Computed values

- FeCo₃PtNi₃ (R3̄m): HSE density of states N(E) averaged over approximately EF ± 0.4 eV 0.251 states/eV per atom, spin polarization near the Fermi level -34.50 %, largest on-site spin moment 3.366 μ_B
- Y₂Zr₂N₃ (C2/m): GGA-PBEsol calculated Eg 0.00 eV
- MoAl(001) surface (Fd3̄m), film thickness 4.6 Å: PET-MAD-S 1.6 (machine-learned potential) specific surface energy 2.57 J m⁻²
- Zn₂NBr(100) surface (Pna2₁), film thickness 15.5 Å: HISS+SOC calculated Eg 3.32 eV; vs experimental value: bulk Zn2NBr (Pna21): band gap 3.28 eV